DFT (r2SCAN) predicts that HfNb3V2N6 (#156) has a density of states within about 0.4 eV of the Fermi level of 0.306 states/eV per atom.
DFT (LDA) gives Ca2IrGaN (#123) a density of states within about 0.4 eV of the Fermi level of 0.446 states/eV per atom.
DFT-PBEsol predicts that W3VSi2C6 (#156) (pressure: 5 GPa) has a density of states within about 0.4 eV of the Fermi level of 0.484 states/eV per atom.
r²SCAN+rVV10 gives B27-titanium monoboride a density of states within about 0.4 eV of the Fermi level of 0.489 states/eV per atom.
DFT (LDA) gives Pb5SnS5Te (#156) ((11-20) in-plane biaxial strain of -1%) a density of states within about 0.4 eV of the Fermi level of 0.071 states/eV per atom.
vdW-DF-C09 predicts that B6Si (#166) has a density of states within about 0.4 eV of the Fermi level of 0.152 states/eV per atom.
rev-vdW-DF2 predicts that La4Ru4Si3Ge (#107) (pressure: 1.5 GPa) has a density of states within about 0.4 eV of the Fermi level of 0.679 states/eV per atom.
hybrid DFT (HSE06) predicts that TiO3 (#166) has a density of states within about 0.4 eV of the Fermi level of 0.283 states/eV per atom, a spin polarisation near the Fermi level of -100 % and a largest spin moment on one atom of 0.736 μB.
HSE12 gives Ti3GaC (#63) a density of states within about 0.4 eV of the Fermi level of 0.403 states/eV per atom.
SCAN predicts that Co2B (dicobalt boride) (#140) has a density of states within about 0.4 eV of the Fermi level of 0.621 states/eV per atom, a spin polarisation near the Fermi level of -57.82 % and a largest spin moment on one atom of 1.396 μB. As measured, it has an ordered moment of 0.81 μB (single crystal, for Co, magnetometry).
r²SCAN+D3(BJ) gives TiMo3S2Se6 (#156) ((0001) in-plane biaxial strain of -1.5%) a density of states within about 0.4 eV of the Fermi level of 0.129 states/eV per atom, an energy relative to the unstrained cell of 6.561 meV/atom and a mean in-plane stress, positive in tension of -3.583 GPa.
r²SCAN+rVV10 gives Al (aluminium) (remark: doubtful) a density of states within about 0.4 eV of the Fermi level of 0.349 states/eV per atom.